First-principles data

Formula & Space group & System & Method & Remark & Result & measured \\
\hline
rhombohedral MnPdTi$_{2}$O$_{6}$ & #146 & - & PET-OMat-S (machine-learned potential) & - & elastic constant C44 54.75 GPa; Poisson's ratio (Hill average) 0.333; longitudinal speed of sound in a polycrystal 6.828 km/s; transverse speed of sound in a polycrystal 3.414 km/s; elastic Debye temperature 506.5 K & - \\
tetragonal strontium aluminum niobate & #123 & - & SevenNet-l3i5 (machine-learned potential) & - & elastic constant C44 96.30 GPa; Poisson's ratio (Hill average) 0.250; longitudinal speed of sound in a polycrystal 7.485 km/s; transverse speed of sound in a polycrystal 4.322 km/s; elastic Debye temperature 615.6 K & - \\
Al6MoO12 & R-3 & - & PET-OMat-S+D3(BJ) (machine-learned potential) & - & elastic constant C44 135.2 GPa; Poisson's ratio (Hill average) 0.284; longitudinal speed of sound in a polycrystal 9.331 km/s; transverse speed of sound in a polycrystal 5.127 km/s; elastic Debye temperature 814.4 K & - \\
ZrMoN2 & P4/mmm & - & MACE-MPA-0 (machine-learned potential) & - & elastic constant C44 57.44 GPa; Poisson's ratio (Hill average) 0.354; longitudinal speed of sound in a polycrystal 7.154 km/s; transverse speed of sound in a polycrystal 3.399 km/s; elastic Debye temperature 507.2 K & - \\
Cu & Fm-3m & - & DFT (PBEsol) & - & elastic constant C44 92.55 GPa; Poisson's ratio (Hill average) 0.341; longitudinal speed of sound in a polycrystal 5.127 km/s; transverse speed of sound in a polycrystal 2.518 km/s; elastic Debye temperature 374.8 K & C44 = 75.4 GPa (cubic, single crystal, 298 K), Poisson's ratio = 0.34 (fcc, 298 K), longitudinal speed of sound = 4760 m/s (fcc), transverse speed of sound = 2.27 km/s (approximate), Debye temperature = 342 K (fcc, 0 K, calorimetric) \\
trigonal LaScAl$_{2}$O$_{6}$ & #164 & - & MACE-MPA-0+D3(BJ) (machine-learned potential) & - & elastic constant C44 124.5 GPa; Poisson's ratio (Hill average) 0.323; longitudinal speed of sound in a polycrystal 7.170 km/s; transverse speed of sound in a polycrystal 3.668 km/s; elastic Debye temperature 538.1 K & - \\
Ti & Fm-3m & - & DFT (PBE) & - & elastic constant C44 57.17 GPa; Poisson's ratio (Hill average) 0.353; longitudinal speed of sound in a polycrystal 5.892 km/s; transverse speed of sound in a polycrystal 2.807 km/s; elastic Debye temperature 362.9 K & Ti (P63/mmc): Poisson's ratio = 0.32 (commercially pure), longitudinal speed of sound = 6.07 km/s (polycrystal, 295 K), transverse speed of sound = 3.12 km/s (commercially pure); Ti (α, A3, P63/mmc): Debye temperature = 415 K \\
trigonal Ge$_{3}$As$_{4}$ & #159 & - & MACE-MPA-0 (machine-learned potential) & - & elastic constant C44 12.99 GPa; Poisson's ratio (Hill average) 0.336; longitudinal speed of sound in a polycrystal 3.482 km/s; transverse speed of sound in a polycrystal 1.731 km/s; elastic Debye temperature 197.0 K & - \\
SrCaZr2O6 & P4/mmm & - & rigid-ion Morse (force field) & - & elastic constant C44 65.51 GPa; Poisson's ratio (Hill average) 0.272; longitudinal speed of sound in a polycrystal 8.148 km/s; transverse speed of sound in a polycrystal 4.558 km/s; elastic Debye temperature 623.8 K & - \\
cubic LiTaRu$_{2}$ & #225 & - & DFT (PBE) & - & elastic constant C44 64.59 GPa; Poisson's ratio (Hill average) 0.342; longitudinal speed of sound in a polycrystal 4.982 km/s; transverse speed of sound in a polycrystal 2.439 km/s; elastic Debye temperature 336.2 K & - \\
tetragonal La$_{2}$FeAlO$_{6}$ & #123 & - & MACE-MPA-0 (machine-learned potential) & - & elastic constant C44 107.5 GPa; Poisson's ratio (Hill average) 0.259; longitudinal speed of sound in a polycrystal 6.922 km/s; transverse speed of sound in a polycrystal 3.948 km/s; elastic Debye temperature 575.8 K & - \\
rhombohedral In$_{3}$Al$_{2}$As$_{2}$Sb$_{3}$ & #160 & - & PET-OMAD-S (machine-learned potential) & - & elastic constant C44 21.11 GPa & - \\
cubic LaZn & #221 & - & rSCAN & - & elastic constant C44 36.65 GPa; Poisson's ratio (Hill average) 0.266; longitudinal speed of sound in a polycrystal 3.639 km/s; transverse speed of sound in a polycrystal 2.055 km/s; elastic Debye temperature 228.4 K & - \\
tetragonal Ru$_{2}$NiSi$_{6}$ & #139 & - & PET-OMat-S (machine-learned potential) & - & elastic constant C44 45.58 GPa & - \\
wurtzite mercury telluride & #186 & initial structure: wurtzite & Stillinger-Weber (force field) & - & elastic constant C44 13.02 GPa; Poisson's ratio (Hill average) 0.347; longitudinal speed of sound in a polycrystal 2.759 km/s; transverse speed of sound in a polycrystal 1.336 km/s; elastic Debye temperature 138.4 K & HgTe (F-43m): Poisson's ratio = 0.344 (isotropic average of measured elastic constants), longitudinal speed of sound = 2.76 km/s (298 K), Debye temperature = 138 K \\
trigonal SbBP$_{2}$ & #156 & - & DFT (PBE) & - & elastic constant C44 -6.77 GPa & - \\
CoAgAl2 & P4/mmm & - & MACE-MPA-0 (machine-learned potential) & not the ground state & elastic constant C44 83.73 GPa; Poisson's ratio (Hill average) 0.332; longitudinal speed of sound in a polycrystal 5.602 km/s; transverse speed of sound in a polycrystal 2.810 km/s; elastic Debye temperature 389.5 K & - \\
cubic Li$_{2}$CdPb & #225 & - & DFT (PBE) & - & elastic constant C44 28.62 GPa; Poisson's ratio (Hill average) 0.287 & - \\
hexagonal hafnium & #191 & - & PET-MAD-S 1.6 (machine-learned potential) & - & elastic constant C44 58.04 GPa; Poisson's ratio (Hill average) 0.211; longitudinal speed of sound in a polycrystal 3.653 km/s; transverse speed of sound in a polycrystal 2.211 km/s; elastic Debye temperature 259.6 K & Hf (P63/mmc): Poisson's ratio = 0.28 (Voigt-Reuss-Hill average from elastic constants); Hf (hcp, P63/mmc): longitudinal speed of sound = 3671 m/s, or 3.671 km/s (293 K), transverse speed of sound = 2000 m/s; Hf (phase not stated): Debye temperature = 240 K (8.26 K, calorimetric) \\
rhombohedral Cd$_{6}$SSe$_{5}$ & #146 & - & Stillinger-Weber (force field) & - & elastic constant C44 30.34 GPa; Poisson's ratio (Hill average) 0.250; longitudinal speed of sound in a polycrystal 4.190 km/s; transverse speed of sound in a polycrystal 2.418 km/s; elastic Debye temperature 265.8 K & - \\
Cu3Au-type InPt$_{3}$ & - & - & r2SCAN+rVV10 & - & elastic constant C44 94.45 GPa; Poisson's ratio (Hill average) 0.353; longitudinal speed of sound in a polycrystal 4.268 km/s; transverse speed of sound in a polycrystal 2.034 km/s; elastic Debye temperature 269.9 K & Debye temperature = 272 K (Cu3Au type, calorimetric, extrapolated to 0 K) \\
hexagonal In$_{2}$GaAlO$_{6}$ & #187 & - & SevenNet-l3i5 (machine-learned potential) & - & elastic constant C44 95.68 GPa; Poisson's ratio (Hill average) 0.305; longitudinal speed of sound in a polycrystal 6.725 km/s; transverse speed of sound in a polycrystal 3.560 km/s; elastic Debye temperature 522.9 K & - \\
hexagonal Ta$_{2}$Al$_{3}$C$_{4}$ & #194 & - & MACE-MPA-0 (machine-learned potential) & - & elastic constant C44 125.5 GPa; Poisson's ratio (Hill average) 0.274; longitudinal speed of sound in a polycrystal 7.082 km/s; transverse speed of sound in a polycrystal 3.949 km/s; elastic Debye temperature 584.0 K & - \\
trigonal Ga$_{3}$SbAs$_{2}$ & #156 & - & PET-OMat-S (machine-learned potential) & - & elastic constant C44 30.31 GPa; Poisson's ratio (Hill average) 0.240; Vickers hardness (empirical estimate) 4.971 GPa; longitudinal speed of sound in a polycrystal 4.327 km/s; transverse speed of sound in a polycrystal 2.530 km/s; elastic Debye temperature 282.4 K & - \\
tetragonal Sn$_{2}$GeSi & #115 & - & GFN1-xTB (tight binding) & - & elastic constant C44 19.21 GPa; Poisson's ratio (Hill average) 0.389; Vickers hardness (empirical estimate) 2.391 GPa; longitudinal speed of sound in a polycrystal 4.156 km/s; transverse speed of sound in a polycrystal 1.775 km/s; elastic Debye temperature 196.8 K & - \\
bcc strontium & - & - & r2SCAN meta-GGA & - & elastic constant C44 9.94 GPa; Poisson's ratio (Hill average) 0.359 & Sr (Fm-3m): Poisson's ratio = 0.284 \\
rhombohedral Ta$_{2}$Si$_{3}$C$_{5}$ & #160 & - & MACE-MPA-0 (machine-learned potential) & - & elastic constant C44 26.78 GPa; Poisson's ratio (Hill average) 0.346; longitudinal speed of sound in a polycrystal 5.797 km/s; transverse speed of sound in a polycrystal 2.815 km/s; elastic Debye temperature 410.2 K & - \\
wurtzite indium nitride & #186 & - & DFT (PBE) & doubtful & elastic constant C44 46.21 GPa; Poisson's ratio (Hill average) 0.315; Vickers hardness (empirical estimate) 7.896 GPa; longitudinal speed of sound in a polycrystal 5.379 km/s; transverse speed of sound in a polycrystal 2.794 km/s; elastic Debye temperature 369.7 K & Vickers hardness = 11.2 GPa, Debye temperature = 660 K (calorimetric, fit over narrow temperature range, heat capacity Debye fit); InN (P63mc): C44 = 55 GPa (film, grazing-incidence inelastic x-ray scattering) \\
hexagonal Ba$_{6}$GaN$_{5}$ & #193 & - & r2SCAN+D3(BJ) & - & elastic constant C44 6.24 GPa; Poisson's ratio (Hill average) 0.386 & - \\
InAlSe3 & R-3 & - & PET-OMAD-S (machine-learned potential) & - & elastic constant C44 18.32 GPa; Poisson's ratio (Hill average) 0.339; longitudinal speed of sound in a polycrystal 4.362 km/s; transverse speed of sound in a polycrystal 2.153 km/s; elastic Debye temperature 253.8 K & - \\
rhombohedral LaBiFe$_{2}$O$_{6}$ & #146 & - & CHGNet 0.3.0 (machine-learned potential) & - & elastic constant C44 40.94 GPa; Poisson's ratio (Hill average) 0.303; longitudinal speed of sound in a polycrystal 4.458 km/s; transverse speed of sound in a polycrystal 2.371 km/s; elastic Debye temperature 338.1 K & - \\
tetragonal MoTiN$_{2}$ & #123 & - & MACE-MPA-0 (machine-learned potential) & - & elastic constant C44 38.73 GPa; Poisson's ratio (Hill average) 0.370; longitudinal speed of sound in a polycrystal 7.282 km/s; transverse speed of sound in a polycrystal 3.307 km/s; elastic Debye temperature 518.9 K & - \\